| crystal | space group | case | functional | remark | result | observed |
|---|---|---|---|---|---|---|
| BeHg<sub>3</sub>S<sub>4</sub> (100) surface | I-42m, #121 | 14.0 Å thick layer | HSE06 | - | calculated min. direct gap 1.467 eV | - |
| HfTa<sub>5</sub>W<sub>6</sub> | C2/m, #12 | Ta<sub>W</sub><sup>0</sup> (14-fold site), cell size N<sub>atoms</sub> = 24 | MS-PBEl | - | N(E) within ~0.4 eV of E<sub>F</sub> 0.900 states/eV per atom | - |
| Hf<sub>5</sub>TiMo<sub>2</sub>C<sub>4</sub>N<sub>4</sub> | C2, #5 | - | PET-OMAD-S (machine-learned potential) | - | aggregate shear-wave velocity V<sub>S</sub> 3.674 km/s; elastic-constant Debye temperature T<sub>D</sub> 543.7 K | - |
| Ca<sub>2</sub>AgZn<sub>4</sub>Ge<sub>3</sub> | P-4m2, #115 | - | r²SCAN | - | N(E) within ~0.4 eV of E<sub>F</sub> 0.247 states/eV per atom | - |
| La<sub>2</sub>TiRh<sub>4</sub>Si<sub>3</sub> | C222, #21 | Zn<sub>Si</sub> (4-fold site), substitution level 1/9 | PET-MAD-S 1.6 (machine-learned potential) | - | energy of substitution 1.4 eV | - |
| RuAl2 | I4/mmm | Rh substituting for Al, 1 in 18 | HSE06 | - | calculated gap between the highest occupied and lowest unoccupied levels 0.000 eV | - |
| IrRh<sub>3</sub> (111) surface | Pm-3m, #221 | 6.6 Å thick layer | GGA-PBEsol | - | N(E) within ~0.2 eV of E<sub>F</sub> 1.632 states/eV per atom | - |
| LaIrAl<sub>3</sub> | I4mm, #107 | - | r2SCAN-L | doubtful: it includes the strain energy of another functional's geometry | formation energy per atom -0.8 eV/atom | - |
| Cu<sub>2</sub>LaSbO<sub>2</sub>SSe | Imm2, #44 | - | r²SCAN | - | formation energy per atom -1.5 eV/atom | - |
| CrCo8 | I4/mmm | - | MACE-MPA-0 (machine-learned potential) | - | B<sub>0</sub> 206 GPa | - |
| NbPd<sub>2</sub> | - | slab model of the (110) surface, ca. 9 Å thick, outermost niobium exchanged for tantalum | HSE12s | - | calculated band gap E<sub>g</sub> 0.0 eV | - |
| Mg5Zn | P4/mmm | (110) surface, 6.7 Å film | rev-vdW-DF2 | - | N(E) within ~0.2 eV of E<sub>F</sub> 0.441 states/eV per atom | - |
| MgCoB | P4/nmm | neutral Co vacancy, 24-atom cell, from the pure elements | r2SCAN-L | doubtful: it includes the strain energy of another functional's geometry | ΔE<sub>f</sub> 2.4 eV | - |
| Ti<sub>2</sub>As | P31m, #157 | - | rev-vdW-DF2 | - | N(E) within ~0.4 eV of E<sub>F</sub> 0.992 states/eV per atom | - |
| TlSbP<sub>2</sub>S<sub>6</sub> | P2<sub>1</sub>, #4 | - | r²SCAN | - | lattice constant a 6.667 angstrom; length of lattice vector b 7.896 angstrom; c lattice constant 9.697 angstrom | a = 6.596, b = 7.588, c = 9.669 Å (293 K, powder X-ray diffraction, on the paper's own axes) |
| WMoSeTe<sub>3</sub> | - | V<sub>Te</sub><sup>0</sup> (site 1 of 3) in a sheet, 36-atom cell, μ<sub>i</sub> = μ<sub>i</sub>(pure element) | WC | doubtful: it includes the strain energy of another functional's geometry | ΔE<sub>f</sub> 2.7 eV | - |
| RhPt<sub>8</sub>Pd<sub>2</sub> (100) surface | C2/m, #12 | 20.3 Å thick layer | HSE06 | - | WF 5.1 eV | - |
| BaPbTi<sub>2</sub>O<sub>6</sub> | Amm2, #38 | V<sub>O</sub><sup>0</sup> (site 4 of 4), cell size N<sub>atoms</sub> = 30 | ωB97X | - | calculated gap between the highest occupied and lowest unoccupied levels 5.506 eV | - |
| Ta<sub>3</sub>Mo<sub>2</sub>Fe (110) surface | P4/mmm, #123 | 4.5 Å thick layer | r²SCAN | - | net magnetic moment μ 0.4 μB/atom | - |
| KAuBr<sub>3</sub> | - | slab model of the (100) surface, roughly 11 angstroms thick, using the ordered phase's crystallographic axes | optB88-vdW | - | CBM depth below vacuum 5.1 eV | - |
| GaAlAsSb (010) surface | Pmc2<sub>1</sub>, #26 | 14.4 Å thick layer | HSE12s | - | ionization energy 5.0 eV | - |
| K<sub>2</sub>LiAlH<sub>6</sub> | Fm-3m, #225 | - | r²SCAN | - | average volume per atom 12 Å³/atom | - |
| NbW<sub>3</sub>S<sub>8</sub> | Pm, #6 | Cl<sub>S</sub> (site 7 of 8), substitution level 1/32 | r²SCAN | - | N(E) within ~0.4 eV of E<sub>F</sub> 0.216 states/eV per atom | - |
| wurtzite ZnSe | P6<sub>3</sub>mc, #186 | Ta<sub>Zn</sub>, Ta doping level: 4.17% | r²SCAN | doubtful: the moment doesn't fit the electron count, so bands are partly filled on this k-mesh | cell spin magnetic moment 2.75 Bohr magnetons; maximum local spin moment 1.475 Bohr magnetons | - |